First-principles data

We ran r2SCAN+D4 on Nb₂S₅ (P321) and found that its cell volume per atom is 31.5 Å3/atom. We ran r2SCAN meta-GGA on ordered NiGa₀.₂₅Al₀.₇₅ (P6/mmm) and found that its cell volume per atom is 13.8 Å3/atom. When Ta₄RuTe₄ (P4/mcc) is calculated with r2SCAN meta-GGA, the cell volume per atom is 32.0 Å3/atom. We ran r2SCAN meta-GGA on GdCa₆NaF₁₆ (P6̄m2) and found that its cell volume per atom is 12.2 Å3/atom. We ran r2SCAN meta-GGA on RhNb₃ (P4/mmm) and found that its cell volume per atom is 16.9 Å3/atom. Experimentally, RhNb3 (Pm-3n) has a volume of 16.73 Å³/atom (diffraction). When Mo3Ir (Pm-3n) is calculated with r2SCAN meta-GGA, the cell volume per atom is 15.3 Å3/atom. We ran DFT (PBEsol) on SnPdTi₂ (Fm3̄m) and found that its cell volume per atom is 17.0 Å3/atom. We ran r2SCAN meta-GGA on Ag2GaO3 (P63/mcm) and found that its cell volume per atom is 12.7 Å3/atom.